Computed values

HfZrTi2Al2 [P-6m2] by r2SCAN -> net spin moment 0.00 μ_B/atom
Pb2Rh3Sr [P6mm] by r2SCAN -> formation enthalpy -0.32 eV per atom
MgIn3 [P63/mmc] by PBE -> theoretical density 5.96 g cm⁻³, formation energy with respect to competing phases 22 meV atom⁻¹, cohesive energy 2.14 eV per atom, electronic DOS g(E_F) 0.51 per eV per atom
ZnSO4 [F-43m] by HSE06 -> formation enthalpy -1.47 eV per atom [lab value: ZnSO4 (Pnma): formation enthalpy -983 kJ/mol (powder, standard thermochemical table)]
F6LuNaTl2 [C2/m] by r2SCAN -> net spin moment 0.00 μ_B/atom
CoMn [Pm-3m] by PBE -> formation enthalpy 0.00 eV per atom
Ag2AuPS4 [C2] by r²SCAN+rVV10 -> calculated smallest direct band-gap energy E_g,dir 1.79 eV
HoPt2Ge2 [P4/nmm] by PBE -> bulk elastic modulus 119 GPa
KLuP2S6 [P21] by r2SCAN -> theoretical density 3.28 g cm⁻³, formation energy with respect to competing phases 7 meV atom⁻¹, cohesive energy 4.06 eV per atom
MoTeS [Pmma] by a Pourbaix diagram (r²SCAN+D4, with tabulated energies of ions and oxides) -> mole fraction of constituent elements other than O and H leached or evolved as gas at 0 V, pH 0 67 %, Pilling–Bedworth ratio for the O-containing solids formed at pH 0 and 0 V 0.0
Hf2Ni2Sn [Pm] by r2SCAN -> V/N 17.8 A^3/atom
α-LiMgP by LAK -> formation enthalpy -0.87 eV per atom